DFT results

Crystal; Space group; Case; Theory; Remark; Result; observed
LaCuCoP2; I-4m2; -; WC; -; DOS within ~0.2 eV of EF 0.512 states/eV per atom; -
rhombohedral NbSn; R-3m, #166; -; LDA; doubtful: it includes the strain energy of another functional's geometry; total energy with respect to the I4/mmm structure 121.9 meV atom⁻¹; -
monoclinic Cr2NbVO8; P2/m, #10; -; MACE-MPA-0 (machine-learned potential); -; "polycrystalline shear modulus in the Voigt-Reuss-Hill approximation 93.09 GPa; isotropic Young's modulus in the Voigt–Reuss–Hill (VRH) scheme 242.6 GPa; Voigt-Reuss-Hill Poisson ratio ν_VRH 0.303; polycrystalline longitudinal sound velocity 8.276 km s⁻¹; polycrystalline transverse sound velocity 4.397 km s⁻¹; Debye temperature ΘD from the average sound velocity 661.8 K"; -
trigonal MoW2Se3Te3; P3m1, #156; -; r2SCAN; doubtful: it includes the strain energy of another functional's geometry; ΔEf -0.16 eV per atom; -
layered perovskite Ca3Ti2O7; -; -; PET-OMAD-S (machine-learned potential); -; V/N 11.7 A^3/atom; -
ScOCl; Pmmn; -; GW (G0W0 from HSE06); -; theoretical minimum direct band gap 7.668 eV; -
trigonal Pt2AuTe6; P-31m, #162; -; PBEsol; -; frequency of the lowest Γ-point optical mode (negative values denote imaginary frequencies) 56.12 1/cm; -
orthorhombic BaMg6Li2Au2; Amm2, #38; -; PBEsol; -; DOS within ~0.4 eV of EF 0.553 states/eV per atom; -
ScInSe2; R-3m; -; r2SCAN; doubtful; average electron effective mass 0.74 m_e; -
rhombohedral NiGeO3; R32, #155; -; LDA; -; max. atomic spin moment ms 1.518 μB; -
Pt10NiPd; C2/m; -; PBEsol; -; "ρ 19.78 g/cm^3; nearest-neighbor distance averaged over all atoms 2.652 angstrom"; -
orthorhombic Mg2VO3; Immm, #71; -; PBEsol+SOC; -; "max. atomic spin moment ms 2.331 μB; maximum on-site orbital magnetic moment (absolute value) 0.031 μB"; -
orthorhombic CTe2; Pbcn, #60; under 1 GPa; MS1; doubtful; average electron effective mass 0.53 m_e; -
tetragonal RbBe4As3; P4/mmm, #123; -; r2SCAN; -; bulk modulus B0 50 GPa; -
hexagonal diamond Si; P63/mmc; -3.6% biaxial strain in the (11-20) plane; PET-OMat-S (machine-learned potential); -; "strain energy Es 33.33 meV atom⁻¹; average in-plane normal stress (+ tensile, − compressive) -7.142 GPa"; -
ZrTe; P-6m2; -; HSE06; -; DOS within ~0.2 eV of EF 0.098 states/eV per atom; -
tetragonal ordered CdSe0.5Te0.5; P4/nmm, #129; +3% uniaxial strain parallel to [100]; PBEsol; -; theoretical band gap Eg 0.00 eV; -
monoclinic Lu2C3N6; C2/m, #12; -; PET-MAD-S 1.6 (machine-learned potential); without LO-TO splitting; highest optical phonon frequency at Γ 2055 1/cm; Lu2C3N6 (R-3c): highest zone-centre phonon 2080 cm⁻¹ (infrared)
rhombohedral In2B3AsSb4; R3m, #160; -; r2SCAN; -; ΔEf 0.29 eV per atom; -
tetragonal NiVGe; I4/mmm, #139; lattice fixed to that of TiVGe; OFR2; -; DOS within ~0.2 eV of EF 1.025 states/eV per atom; -
monoclinic TaGe2; C2/m, #12; -; PBEsol; -; DOS within ~0.2 eV of EF 0.534 states/eV per atom; -
orthorhombic ordered HfNBr0.5I0.5; Pmm2, #25; -; B1WC; -; theoretical minimum direct band gap 2.747 eV; -
tetragonal Sr2Zn3Ga4Pb; P-4m2, #115; +1.6% uniaxial strain parallel to [110]; MS2; -; DOS within ~0.2 eV of EF 0.333 states/eV per atom; -
monoclinic Pb2Zr3O8; C2/m, #12; +0.5% (010) biaxial strain; r2SCAN; -; "strain energy Es 0.196 meV atom⁻¹; average in-plane normal stress (+ tensile, − compressive) 0.619 GPa"; -
Fe7Mn3; P3m1; -; LDA; -; theoretical band gap Eg 0.00 eV; -
tetragonal FeNb2Ga2; P4/mbm, #127; -; r2SCAN; -; ΔEf -0.23 eV per atom; -
tetragonal ordered MnGa0.2Al0.8; P4/mmm, #123; -; PBEsol; -; V/N 12.4 A^3/atom; -
cubic RaSrCaFeO6; F-43m, #216; -; PBEsol+U; -; magnetic moment per atom 0.41 Bohr magnetons per atom; -
orthorhombic Ba2CdS3; Pnma, #62; -; r2SCAN; -; "lattice parameter a 8.985 angstrom; unit cell dimension b 4.367 angstrom; unit-cell edge length c 17.38 angstrom; ρ 4.707 g/cm^3; nearest-neighbor distance averaged over all atoms 2.757 angstrom; shortest Cd nearest-neighbour distance 2.532 angstrom"; a = 8.915, b = 4.336, c = 17.244 Å (diffraction, on the paper's own axes)
tetragonal Ba2Au2STeF2; P4mm, #99; -; HSE06; -; theoretical band gap Eg 1.44 eV; -
orthorhombic ordered Mg0.2Hg0.4Zn0.4Se; C222_1, #20; -; PET-OMat-S (machine-learned potential); -; ΔEf -0.60 eV per atom; -
hexagonal Ba3Ta2O3S4; P6_3, #173; -; CHGNet 0.3.0 (machine-learned potential); -; "polycrystalline shear modulus in the Voigt-Reuss-Hill approximation 7.11 GPa; isotropic Young's modulus in the Voigt–Reuss–Hill (VRH) scheme 19.99 GPa; c11 41.91 GPa; c12 36.88 GPa; c13 24.85 GPa; c33 62.92 GPa"; -